Simulation summary

wurtzite CdTe (space group P63mc) (-0.5% strain applied along the [1-100] axis) was studied in GGA-PBEsol, where its lattice constant a equals 4.554 Å, its lattice constant c equals 7.502 Å, its density equals 5.894 g/cm³, its mean distance to the nearest neighbour equals 2.798 Å, its shortest distance from Cd to its first shell of neighbours equals 2.798 Å and its longest distance from Cd to its first shell of neighbours equals 2.805 Å. As measured, unstrained CdTe (wurtzite, P63mc) has a = 4.57, c = 7.47 Å (298 K) and a density of 5.9 g/cm³ (300 K).
Within GGA-PBE, B2 AgMg (space group Pm-3m) is found to have a volume of 18.5 Å³/atom. In experiments on AgMg (Pm-3m), the volume is 16.85 Å³/atom (diffraction).
rhombohedral PtTiSi4 (space group R-3m) was studied in PET-OMat-S (machine-learned potential) (remark: without LO-TO splitting), where its highest zone-center phonon frequency equals 362 cm-1.
orthorhombic SiSe2 (space group Ibam) ((100) biaxial strain, ε = +0.75%) was studied in PBE+D3(BJ) (remark: without LO-TO splitting), where its highest zone-center phonon frequency equals 490 cm-1. Experimentally, unstrained SiSe2 (bulk chain structure of edge-sharing tetrahedra, Ibam) has a highest zone-centre phonon of 515 cm⁻¹ (Raman).
wurtzite InP (space group P63mc) (+3% strain applied along the [0001] axis) was studied in revPBE (remark: doubtful: the gap is so narrow that the bands may be inverted), where its hole mass (harmonic mean over directions) equals 0.072 m_e. Experimentally, InP (P63mc) has a hole mass of 0.25 m_e (nanostructure, in the basal plane, magneto-photoluminescence up to 29 T).
Ta2ZrMoC2 (space group P3m1) was studied in PET-OMAD-S (machine-learned potential) (remark: without LO-TO splitting), where its highest zone-center phonon frequency equals 667 cm-1.
PtMn (space group P4/mmm) was studied in GGA-PBE, where its volume equals 14.6 Å³/atom. Measurements on PtMn (P4/mmm) find a volume of 14.66 Å³/atom (diffraction).
hexagonal MoWS4 (space group P-6m2) (+1.2% strain applied along the [11-20] axis) was studied in PBE+D3(BJ), where its lowest optical phonon at the zone centre (negative if imaginary) equals 32.87 cm⁻¹, its mean electronic relative permittivity equals 12.23 and its long-wavelength refractive index (mean over directions) equals 3.498.
Sr2FeVO6 (space group P4/mmm) (at 16 GPa) was studied in LDA, where its net magnetic moment equals 0.25 μB/atom.
Within GGA-PBEsol, GeSi2C2Sn (space group P3m1) (+1.2% biaxial strain in the (0001) plane) is found to have a lattice constant a of 3.530 Å, a lattice constant c of 8.701 Å, a density of 4.801 g/cm³, a mean distance to the nearest neighbour of 1.997 Å, a shortest distance from Si to its first shell of neighbours of 1.863 Å and a longest distance from Si to its first shell of neighbours of 2.111 Å.
trigonal Ti2ZrN3 (space group P-3m1) (pressure: 2.5 GPa) was studied in GGA-PBEsol, where its lowest optical phonon at the zone centre (negative if imaginary) equals 174.9 cm⁻¹.
orthorhombic NiCoFe14 (space group Cmmm) ((001) biaxial strain, ε = -1.5%) was studied in MACE-MPA-0 (machine-learned potential), where its energy relative to the unstrained cell equals 6.587 meV/atom and its mean in-plane stress, positive in tension equals -6.076 GPa.
Within GGA-PBEsol, ilmenite TiCdO3 is found to have a volume of 11.7 Å³/atom. In experiments on it, the volume is 11.85 Å³/atom (diffraction).
orthorhombic BNbO4 (space group Cmmm) (constrained to the BVO4 lattice) was studied in rev-vdW-DF2, where its computed band gap equals 0.00 eV.
Within PBE+D3(BJ), orthorhombic ZrHfGe2O8 (space group Pmm2) (pressure: 2 GPa) is found to have a longest distance from Ge to its first shell of neighbours of 1.930 Å and a change in volume of -1.332 %.
Within HSE06@PBE, rhombohedral InAlO3 (space group R3c) (uniaxially strained by -4.5% along [11-20], zero transverse strain) is found to have a computed band gap of 4.48 eV.
Hf2ZrTiO8 (space group P-4m2) (+1.6% biaxial strain in the (001) plane) was studied in LDA (remark: doubtful), where its longest distance from Zr to its first shell of neighbours equals 2.138 Å.
Within LDA+U, trigonal RuTiZrSr3O9 (space group P3m1) is found to have a net magnetic moment of 0.13 μB/atom.
GaAlSb2 (space group Cm) was studied in LDA, where its mean distance from the Sb site to its 4 nearest neighbours equals 2.631 Å.
Within PBE+D3(BJ), InN is found to have a volume of 15.8 Å³/atom. Experimentally, InN (P63mc) has a volume of 15.39 Å³/atom (diffraction).
Within GGA-PBE, rhombohedral BiNa2SbO6 (space group R3) ((0001) biaxial strain, ε = -1%) is found to have a volume of 14.2 Å³/atom.
Within GGA-PBEsol, stannite ZnCu2GeSe4 (space group I-42m) (pressure: 4 GPa) is found to have a volume of 20.4 Å³/atom. In the lab, ZnCu2GeSe4 (I-42m) at ambient pressure shows a volume of 21.73 Å³/atom (diffraction).
orthorhombic SnHfCa2O6 (space group Pmm2) was studied in GGA-PBEsol, where its volume equals 13.4 Å³/atom.
Within r²SCAN, a two-dimensional (2D) nanosheet of MoTe2 is found to have an ionization energy of 5.06 eV.